Simulation summary

MgO (Fm-3m), at 1.5 GPa by DFT (PBEsol) => unit-cell edge length a 4.203 Å, volumetric mass density 3.605 g/cm3, mean nearest-neighbour distance 2.102 Å, shortest O nearest-neighbour distance 2.102 Å, longest O–neighbour distance in the first coordination sphere 2.102 Å, volume change -0.931 %; vs observed: MgO (Fm-3m) at ambient pressure: density 3.58 g/cm³ (Irtran 5); MgO (rock salt, Fm-3m) at ambient pressure: a = 4.203 Å (298 K)
hcp Ru (P6₃/mmc, hexagonal), under 6 GPa pressure by DFT (PBEsol) => unit-cell edge length a 2.674 Å, cell length c 4.229 Å, volumetric mass density 12.82 g/cm3, mean nearest-neighbour distance 2.618 Å, shortest Ru nearest-neighbour distance 2.618 Å, longest Ru–neighbour distance in the first coordination sphere 2.674 Å; vs observed: Ru (P63/mmc) at ambient pressure: a = 2.706, c = 4.282 Å (polycrystal, X-ray diffraction); Ru (hcp, P63/mmc) at ambient pressure: density 12.37 g/cm³
wurtzite BeO (P63mc), at 6 GPa by DFT (PBEsol) => unit-cell edge length a 2.672 Å, cell length c 4.340 Å, volumetric mass density 3.095 g/cm3, mean nearest-neighbour distance 1.632 Å, shortest O nearest-neighbour distance 1.632 Å, longest O–neighbour distance in the first coordination sphere 1.639 Å; vs observed: BeO (wurtzite, P63mc) at ambient pressure: a = 2.695, c = 4.39 Å, density 3.025 g/cm³ (single crystal)
WRuSi (F-43m, cubic) by DFT (PBEsol) => unit-cell edge length a 5.771 Å, volumetric mass density 10.82 g/cm3, mean nearest-neighbour distance 2.499 Å
D022 NbAl3 (I4/mmm), -1% uniaxial strain along [110] by DFT (PBEsol) => unit-cell edge length a 3.806 Å, cell length c 8.582 Å, volumetric mass density 4.644 g/cm3, mean nearest-neighbour distance 2.677 Å, shortest Al nearest-neighbour distance 2.677 Å, longest Al–neighbour distance in the first coordination sphere 2.868 Å; vs observed: unstrained NbAl3 (D0_22, I4/mmm): a = 3.842, c = 8.604 Å (polycrystal, about 0.6 at.% Ni dissolved, X-ray diffraction); unstrained NbAl3 (tetragonal, I4/mmm): density 4.46 g/cm³ (theoretical density)
shandite-type Ni3Sn2S2 (R-3m), +1.5% biaxial strain in the (0001) plane by DFT (PBEsol) => unit-cell edge length a 5.506 Å, cell length c 12.90 Å, volumetric mass density 7.024 g/cm3, mean nearest-neighbour distance 2.318 Å, shortest S nearest-neighbour distance 2.159 Å, longest S–neighbour distance in the first coordination sphere 2.159 Å; vs observed: unstrained Ni3Sn2S2 (R-3m): a = 5.465, c = 13.196 Å (powder X-ray diffraction); unstrained Ni3Sn2S2 (rhombohedral, R-3m): density 6.97 g/cm³ (calculated from X-ray cell)
gamma-TiAl, uniaxially strained by -1.6% along [110] by DFT (PBEsol) => unit-cell edge length a 2.783 Å, cell length c 4.056 Å, volumetric mass density 3.957 g/cm3, mean nearest-neighbour distance 2.783 Å, shortest Ti nearest-neighbour distance 2.783 Å, longest Ti–neighbour distance in the first coordination sphere 2.841 Å; vs observed: TiAl (tetragonal P4/mmm): a = 2.831, c = 4.067 Å (phase in multiphase Ta-doped Ti-Al alloy, XRD Rietveld refinement); unstrained TiAl (γ, P4/mmm): density 3.83 g/cm³
TiTaAl₂ (I4/mmm, tetragonal) by DFT (PBEsol) => unit-cell edge length a 3.958 Å, cell length c 8.154 Å, volumetric mass density 7.351 g/cm3, mean nearest-neighbour distance 2.799 Å